Calculated properties

Q: What does GW (G₀W₀@PBE) give for stishovite (SiO2)?
A: The calculated smallest direct gap is 8.218 eV.
Experimentally, it has an optical gap of 8.75 eV (single crystal, 290 K, optical absorption threshold).

Task: estimate the GW (G₀W₀@LDA) result for orthorhombic SiS2 [Ibam].
Answer: calculated smallest direct gap 4.683 eV

Q: What does SCAN give for w-BN?
A: The calculated smallest direct gap is 8.967 eV.
In experiments on BN (hexagonal (layered), P63/mmc), the smallest direct gap is 6.42 eV (film, 300 K, photocurrent excitation spectroscopy).

Task: estimate the MS2 result for InBN2 [P-4m2].
Answer: calculated smallest direct gap 0.909 eV

Q: What does GW (G₀W₀@PBE) give for LiZnP [F-43m] (-2.25% uniaxial strain along [111], other dimensions held)?
A: The calculated smallest direct gap is 2.435 eV.

Task: estimate the HSE06@PBE result for TlYSe2 [R-3m].
Answer: calculated smallest direct gap 2.542 eV

Task: estimate the HSE06@PBE result for cubic Li2S ((110) plane strained biaxially by -1.5%).
Answer: calculated smallest direct gap 5.506 eV

Task: estimate the GW (G₀W₀@PBE) result for YAuO2 [P6_3/mmc] (cell parameters taken from ScAuO2).
Answer: calculated smallest direct gap 2.659 eV